DFT results

orthorhombic In2Al2PAs2Sb (Pmm2)
functional: PBE+D4
average volume per atom: 26.3 Å³ per atom

orthorhombic Zn11Nd2Eu (Immm)
functional: PBE+U
average volume per atom: 19.3 Å³ per atom

hexagonal SiGe (P-6m2), biaxial ε_∥ = -0.5%, (10-10) plane
functional: r2SCAN
average volume per atom: 21.1 Å³ per atom

orthorhombic CoFeMn2 (Pmm2), uniaxial strain ε = -1% along [001]
functional: MACE-MPA-0 (machine-learned potential)
average volume per atom: 10.5 Å³ per atom

orthorhombic Se (Pbam)
functional: PBE+D3(BJ)
average volume per atom: 21.9 Å³ per atom
experimental value: Se (P21/c): volume 29.81 Å³/atom (299 K, diffraction)

tetragonal AlScLu2O6 (P4/mmm)
functional: PBE
average volume per atom: 11.4 Å³ per atom

monoclinic Sn2Cu3Ag3 (Pm), uniaxial strain ε = +0.75% along [010]
functional: LDA
average volume per atom: 15.6 Å³ per atom

tetragonal Zn4CdS5 (I-4m2), biaxial ε_∥ = +1%, (110) plane
functional: PET-MAD-S 1.6 (machine-learned potential)
average volume per atom: 20.8 Å³ per atom

monoclinic SnGa2Cd3O8 (Cm)
functional: LDA
average volume per atom: 12.5 Å³ per atom

cubic BAs (F-43m), -1.6% biaxial strain in the (001) plane
functional: PET-OMat-S (machine-learned potential)
average volume per atom: 13.6 Å³ per atom
experimental value: unstrained BAs (F-43m): volume 13.63 Å³/atom (diffraction)

trigonal AlGa2SbAs2 (P3m1)
functional: r2SCAN
average volume per atom: 25.0 Å³ per atom

monoclinic Pt2IrPd3Ge3 (Pm), biaxial ε_∥ = +3%, (010) plane
functional: PET-OMat-S (machine-learned potential)
average volume per atom: 15.7 Å³ per atom

tetragonal Mn2CuScS4 (P4/mmm)
functional: MACE-MPA-0 (machine-learned potential)
average volume per atom: 16.4 Å³ per atom

orthorhombic Zn2MgO3 (Cmc21), biaxial ε_∥ = +1%, (010) plane
functional: PBE
average volume per atom: 12.4 Å³ per atom

trigonal Pr2O2S (P-3m1)
functional: PBEsol
average volume per atom: 17.5 Å³ per atom

double perovskite AlSr2SbO6
functional: PET-OMAD-S (machine-learned potential)
average volume per atom: 11.7 Å³ per atom